First-principles data

Crystal	Symmetry	System	lab value	Functional	Remark	Ionisation energy [eV]
Na2ClF	P4/mmm	(110) surface, 13.3 Å film	-	HSE06	-	8.1
CdSiBi2	I-42d	(110) surface, 4.6 Å film	-	HSEsol	-	4.9
pyrite FeS2	Pa-3	(001) surface, 5.3 Å film	-	PBEsol	doubtful	4.9
zinc telluride (ZnTe)	F-43m	(110)-oriented surface, d_slab = 19.3 Å	ionisation energy 5.76 eV ((110) face)	PBE+D3(BJ)	-	5.1
Hf3ZrN4Cl4	Cm	nanosheet, layer number N = 1	-	PBE+D3(BJ)	-	6.7
(010) GaAl3PAs3 surface	Cm	d_slab = 8.0 Å	-	PBEsol+D3(BJ)	-	5.3
(001) SnGeO4 surface	P-421m	d_slab = 18.3 Å	-	PBEsol	-	5.9
(100) KLiZnS2 surface	I-4m2	d_slab = 7.8 Å	-	PBEsol+D3(BJ)	-	5.4
plumbous bromide (PbBr2)	P-3m1	nanosheet, 3L	-	PBE0@PBE	-	7.8
tungstyl chloride (WO2Cl2)	Pmc21	nanosheet, layer number N = 1	-	HSE06@PBE	-	9.0
(11-20) Al2AsBi surface	P3m1	d_slab = 10.7 Å	-	PBE+D3	-	4.6
SnSiS2Se2	Pm	nanosheet, layer number N = 1	-	revPBE+D3(BJ)	doubtful	5.5
(10-10) AgLiCl2 surface	R-3m	d_slab = 6.4 Å	-	HSE03	-	6.7
Sn2GeSe6	P-31m	nanosheet, 2L	-	PBEsol+D3(BJ)	-	5.7
SnSb2Te4	-	nanosheet	-	optB88-vdW	-	5.1
(010) Si2GeN4 surface	P21/m	d_slab = 5.9 Å	-	HSE06@PBE	-	7.1
In3GaSe3S	-	nanosheet	-	PBEsol	doubtful	5.9
ScInSb2Te6	-	neutral In-on-Sb antisite (site 1 of 2) in a sheet, 20-atom cell	-	HSEsol	doubtful	5.4
PbCdBr4	P2/m	nanosheet, 2L	-	HSE06@PBE	-	7.3
(110) Al2PAs surface	Pmn21	d_slab = 6.8 Å	-	PBEsol	-	5.6
(010) AlGaAs2 surface	Cm	d_slab = 6.0 Å	-	HSE06@PBE	-	5.8
(110) anatase-type zirconium(IV) oxide surface	I41/amd	d_slab = 5.7 Å	-	PBEsol	-	6.7
indium(II) sulfide (InS)	P63/mmc	nanosheet, 3L	-	PBE+D3	-	6.1
silicon(IV) oxide (SiO2)	-	slab cut parallel to the (001) plane, film thickness ~9 Å	-	HSE06@PBE	-	9.3
(010) GeSiO4 surface	Cmmm	d_slab = 6.2 Å	-	PBE+D3	-	8.0
GaInAsSb	P3m1	(11-20) surface, 8.6 Å film	-	PBE	-	4.8
(110) zinc-blende magnesium selenide surface	-	d_slab = 12.6 Å	-	RPBE	-	6.1
(010) SnGe2Te3 surface	Cm	d_slab = 6.4 Å	-	PBEsol	-	4.6
corundum-type In2O3	R-3c	(0001) surface, 9.8 Å film	In2O3 (Ia-3): ionisation energy 8.15 eV	r²SCAN+rVV10	-	6.6
GaS	-	Br substituting for S in a sheet, 1 in 18	-	HSE06	doubtful	4.1
ZrTiPt2Se4Te4	-	nanosheet	-	r2SCAN	doubtful	5.0
Al2GeSiO7	Cm	(010) surface, 11.8 Å film	-	PBEsol	-	7.1